DFT results

Crystal; Space group; System; experimental value; Functional; Remark; Heat of formation [eV/atom]
magnesium dititanate; Cmc21; -; MgTi2O5 (Cmcm): formation enthalpy -2508 kJ/mol (powder, 298 K, quoted from thermochemical tables); WC; doubtful: it includes the strain energy of another functional's geometry; -3.06
Ba2ZrSnO6; P4/mmm; -; -; LDA; doubtful: it includes the strain energy of another functional's geometry; -3.12
Ga3AlN3P; P3m1; -; -; PET-OMAD-S (machine-learned potential); -; -0.55
InGa5P3As3; Pm; -; -; MS2; doubtful: it includes the strain energy of another functional's geometry; -0.33
HfTaV4; R-3m; -; -; TPSS; doubtful: it includes the strain energy of another functional's geometry; -0.03
In2AlAs3; P3m1; -; -; PBEsol; -; -0.26
TaNbCo4; F-43m; spins ferromagnetic; -; LDA; doubtful: it includes the strain energy of another functional's geometry; -0.27
Mo2S3Se; -; two-dimensional crystal; -; PBEsol; -; -0.91